Simulation summary

crystal & symmetry & case & observed & method & remark & calculated band gap [eV] \\
\hline
In$_{2}$Al$_{2}$SbAs$_{3}$ & P$\bar{4}$m2 & [001] axis strained uniaxially by +0.75% & - & SCAN0 & - & 1.86 \\
Cu$_{3}$AsS$_{4}$ & P$\bar{4}$3m & under biaxial strain of +0.8% in the (001) plane & unstrained Cu3AsS4 (Pmn21): band gap = 1.24 eV & HSE06 & doubtful & 0.37 \\
Sr$_{2}$Ir$_{2}$Zn$_{3}$Cd & Pm & - & - & HSE06 & - & 0.00 \\
Hf$_{2}$TaSe$_{4}$Te$_{2}$ & P3m1 & [1$\bar{1}$00] axis strained uniaxially by -1% & - & HSE06+D3(BJ) & - & 0.00 \\
LuSi$_{2}$TaO$_{8}$ & I$\bar{4}$m2 & - & - & HSE06 & - & 5.18 \\
InGa$_{3}$As$_{2}$P$_{2}$ & Amm2 & - & - & HSE06 & - & 1.31 \\
Mg$_{2}$Zn$_{2}$S$_{3}$Se & P3m1 & [11$\bar{2}$0] axis strained uniaxially by +2% & - & HSE06 & - & 2.87 \\
CaLa$_{2}$AlO & P4/mmm & - & - & r²SCAN & - & 0.00 \\
PbCu$_{2}$O$_{3}$ & Cmmm & - & - & HSE06 & - & 0.00 \\
Au$_{2}$Zn$_{3}$ & R$\bar{3}$m & - & - & vdW-DF-C09 & - & 0.00 \\
BaO & F$\bar{4}$3m & - & BaO (Fm-3m): band gap = 3.95 eV & GW (G0W0@HSE06) & - & 3.86 \\
In4Te3 & R-3m & - & In4Te3 (Pnnm): band gap = 0.48 eV & optB86b-vdW & - & 0.00 \\